Computed values

Ti4VIn3 (I4/mmm) / r2SCAN+SOC / density of states within about 0.2 eV of the Fermi level 0.573 states/eV per atom
MnAuLi (I4mm), spins parallel / N12 / density of states within about 0.4 eV of the Fermi level 0.554 states/eV per atom / spin polarisation near the Fermi level -49.39 % / largest spin moment on one atom 3.708 μB
1T-palladium diselenide, uniaxial strain ∥ [0001]: +2.4% / MACE-MPA-0 (machine-learned potential) / volume 20.7 Å³/atom; vs measured: unstrained PdSe2 (Pbca): volume = 21.20 Å³/atom (diffraction)
hexagonal magnesium boronitride / optB88-vdW / volume 12.8 Å³/atom; vs measured: volume = 12.46 Å³/atom (diffraction)